DFT results

Compound	Symmetry	System	Method	Remark	Result	experiment
C2 Ge1 Si2 Sn1	No. 44	-	SevenNet-l3i5 (machine-learned potential)	-	atomic volume 15.1 Å3/atom	-
(010)-oriented Mg1 O3 Zn2 surface	No. 44	slab thickness = 14.7 Å	DFT-PBE	-	E_vac − E_CBM 4.53 eV	-
Bi1 Sb1 Sn1 Te4	-	neutral tin vacancy (VSn) in a sheet, supercell size: 28 atoms, reference: pure elements	SevenNet-0 (machine-learned potential)	-	formation energy E_f 0.66 eV	-
B2 ScCu	Pm-3m	Ta substituting for Sc, 1 in 16	DFT-r2SCAN	-	substitution energy E_sub 1.34 eV	-
Se1 Te1 W1	No. 164	isolated sheet, number of layers: 2	HSE06@PBE	-	calculated minimum direct band gap 1.975 eV	-
WMoS4	P-6m2	neutral S vacancy (next to 3 W), 24-atom cell	HSE06@PBE	-	calculated largest gap near EF 0.978 eV; calculated energy gap between occupied and unoccupied states 0.978 eV	undoped WMoS4 (alloy, P63/mmc): band gap 1.4 eV (photoluminescence at ambient conditions)
aluminium sulfide (Al2S3)	No. 9	neutral interstitial copper atom (Cu_i), 30-site supercell, μ_S at the S-rich limit	r2SCAN+D3(BJ)-ATM	doubtful: it includes the strain energy of another functional's geometry	formation energy E_f 2.14 eV	-
M-type lutetium tantalate	-	neutral tantalum vacancy (VTa), supercell size: 24 atoms, reference: pure elements	DFT-PBEsol	doubtful: it includes the strain energy of another functional's geometry	formation energy E_f 17.22 eV	-
caesium oxide (Cs2O)	No. 166	(11-20)-oriented surface, slab thickness = 6.4 Å	DFT-r2SCAN	-	E_vac − E_CBM 1.28 eV	Cs2O (R-3m): electron affinity 0.6 eV
Ge6 S5 Se1 Sn3 Te3	No. 157	-	PET-OMAD-S (machine-learned potential)	-	bulk modulus 41 GPa	-
(10-10)-oriented Ca1 Mg1 O2 surface	No. 166	slab thickness = 5.5 Å	DFT-PBEsol	-	E_vac − E_CBM 2.28 eV	-
(11-20)-oriented Al2 Ga1 In1 Sb4 surface	No. 160	slab thickness = 4.4 Å	DFT-PBEsol	-	average nearest-neighbor distance 2.644 Å; geometric slab thickness excluding atomic radii 3.105 Å; separation of the closest pair of atoms 2.603 Å	-
cupric oxide (CuO)	No. 131	(101)-oriented surface, slab thickness = 12.6 Å	vdW-DF-cx	-	work function φ 5.54 eV	CuO (tenorite, C2/c): work function 5.3 eV
C3 Hf1 Nb1 Ta1	No. 107	neutral hafnium antisite on the niobium site (HfNb), supercell size: 30 atoms, reference: pure elements	DFT-PBE	-	formation energy E_f -0.92 eV	-
Al1 Mg1 O4 Sc1	No. 160	with +0.5% equibiaxial strain parallel to (0001) in the ordered crystal's frame	DFT-PBEsol	-	calculated largest gap near EF 4.038 eV; calculated energy gap between occupied and unoccupied states 4.038 eV	-
Sr-åkermanite (strontium magnesium disilicate)	No. 113	-	DFT-r2SCAN	-	calculated band-gap energy 5.24 eV	optical gap 7.29 eV (powder, 10 K, host exciton peak in synchrotron VUV excitation spectrum)